Simulation summary

With PBEsol0, we obtain for CuRhS2 [P-3m1] an average volume per atom of 15 Å3/atom. With MS1, we obtain for CaNiO2 [Cmcm] a magnetization M of 0.0 Bohr magnetons per atom. Calculations on ordered Cd0.25Hg0.25Zn0.5Te [Amm2] with M05-2X yield a calculated band gap E_g of 3.7 eV. Calculations on As2B4NSb [I-42m] (at 0.5 GPa) with r2SCAN yield a unit-cell parameter a of 4.653 angstrom, a c lattice constant of 8.979 angstrom, a ρ of 5.618 g/cm³, a mean nearest-neighbor separation of 1.820 angstrom and a d_avg (B site to first-shell neighbours) of 1.622 angstrom. Calculations on ordered Sc2Se0.5Te2.5 [R-3m] with HISS yield a calculated band gap E_g of 1.1 eV. Calculations on AlBiCu2OSe3 [P1] with LDA yield a calculated band gap E_g of 0.2 eV. With r2SCAN, we obtain for NbCu2 [I4/mmm] an average volume per atom of 14 Å3/atom. With MACE-MPA-0 (machine-learned potential), we obtain for Eu2FeH6 [Fm-3m] (+1% equibiaxial strain in (001), other strain components zero) a lowest q = 0 optical phonon frequency ν_opt (minus sign if imaginary) of 111.6 cm-1. Calculations on ramsdellite titania with LDA yield a calculated band gap E_g of 2.5 eV. Experiment gives TiO2 (anatase, I41/amd) a band gap of 3.2 eV (bulk value). With r2SCAN, we obtain for CdOSc2Zr [P4/mmm] (same cell size and shape as MgSc2ZrO) a density of states within about 0.2 eV of the Fermi energy of 0.577 states/eV per atom, an unscreened plasma energy averaged over polarisation directions of 3.451 eV, a basal-plane Drude plasma energy ħω_p of 3.148 eV, an unscreened plasma frequency along c of 3.988 eV, an orientationally averaged ρλ figure of merit of 16.19 10⁻¹⁶ Ω m² and a (ρλ)_ab of 18.57 10⁻¹⁶ Ω m². With optB88-vdW, we obtain for AlInS2Se [Cc] an enthalpy of formation of -0.9 eV atom⁻¹. Calculations on Zr2Ta2C3Si [Imm2] with PET-MAD-S 1.6 (machine-learned potential) yield a lowest q = 0 optical phonon frequency ν_opt (minus sign if imaginary) of 50.55 cm-1. Calculations on AlCuGaNi [F-43m] with r2SCAN yield a density of states within about 0.2 eV of the Fermi energy of 0.220 states/eV per atom, an average Fermi velocity of 10.89 10⁵ m/s, an unscreened plasma energy averaged over polarisation directions of 7.480 eV and an orientationally averaged ρλ figure of merit of 9.568 10⁻¹⁶ Ω m². With PET-OMAD-S (machine-learned potential), we obtain for alpha-boron (at 10 GPa) (remark: without LO-TO splitting) a top zone-centre optical mode of 1203 cm-1. Calculations on C5Ti6 [C2/m] with PBEsol yield a lowest q = 0 optical phonon frequency ν_opt (minus sign if imaginary) of 267.4 cm-1, a λ of 0.221 and an electron MFP at 300 K of 12.23 nm. Calculations on ordered Mg0.25Hg0.5Zn0.25Se [R3m] with HISS yield an average volume per atom of 27 Å3/atom. Calculations on Sc2Se2Te [Immm] with PBEsol yield a lowest q = 0 optical phonon frequency ν_opt (minus sign if imaginary) of 48.39 cm-1. Calculations on eta-Ti3N2 [R-3m] with PBEsol yield a bulk modulus K of 211 GPa. With PBEsol, we obtain for AuBi3Co [P21/m] (+2% isotropic strain within the (001) plane) a calculated band gap E_g of 0.0 eV. With r2SCAN, we obtain for Ba3La [Cmmm] a density of states within about 0.2 eV of the Fermi energy of 1.380 states/eV per atom, an unscreened plasma energy averaged over polarisation directions of 2.502 eV and an orientationally averaged ρλ figure of merit of 28.14 10⁻¹⁶ Ω m². Calculations on B2S6SiSr [P1] (same cell size and shape as BaB2SiS6) with PBEsol yield a static dielectric constant ε_0 of 13. Calculations on I6Li2Zr [R-3] with RS-DDH yield a calculated band gap E_g of 3.2 eV. With r2SCAN, we obtain for alpha-PbO2-type GeO2 [Pbcn] (+3% shear strain between [010] and [100]) a static dielectric constant ε_0 of 13. In the lab, unstrained GeO2 (P42/mnm) shows a static permittivity of 14.5 (single crystal, in the basal plane, infrared reflectance). Calculations on NiP4Ru4Zn3 [P-43m] with r2SCAN yield a ρ of 7.795 g/cm³, a mean nearest-neighbor separation of 2.354 angstrom, a unit-cell parameter a of 5.505 angstrom and an average Zn-site bond length (4 nearest neighbors) of 2.416 angstrom. With r²SCAN+SOC, we obtain for Cd7Sn [Fm-3m] a density of states within about 0.2 eV of the Fermi energy of 0.333 states/eV per atom. With optB88-vdW, we obtain for indium monoselenide [C2/m] (+0.75% isotropic strain within the (100) plane) (remark: doubtful: it relaxed to a cell whose proportions differ from the given one's by over 8%) an average volume per atom of 28 Å3/atom. With r2SCAN, we obtain for Ti3N [P6322] an average volume per atom of 14 Å3/atom. Calculations on AgAsCu2Se4 [I-42m] (same cell size and shape as AgCu2AsS4) with PBEsol yield a lowest q = 0 optical phonon frequency ν_opt (minus sign if imaginary) of -57.05 cm-1. Calculations on caesium hexafluorobromate [R-3m] (+2.25% isotropic strain within the (11-20) plane) with HSE06 yield an average volume per atom of 21 Å3/atom. Measurements on unstrained CsBrF6 (R-3) find a volume of 17.48 Å³/atom (diffraction). Calculations on calcium pyrotantalate [Cmcm] (at 20 GPa) with r2SCAN yield a lowest q = 0 optical phonon frequency ν_opt (minus sign if imaginary) of -207.1 cm-1, a relative permittivity ε_r (electronic contribution, averaged over directions) of 4.259 and a mean long-wavelength refractive index of 2.064. With PBEsol+DMFT, we obtain for AlRuSc2 [Fm-3m] a largest screened d-shell local moment in the paramagnetic phase of 0.085 μ_B, a maximum instantaneous local moment of a d shell of 1.464 μ_B and a quasiparticle mass enhancement 1/Z of 1.055. Calculations on TeSeO6 [R-3] (+2.4% uniaxial strain along [0001], other dimensions held) with GW (G0W0@HSE06) yield a calculated band gap E_g of 2.9 eV.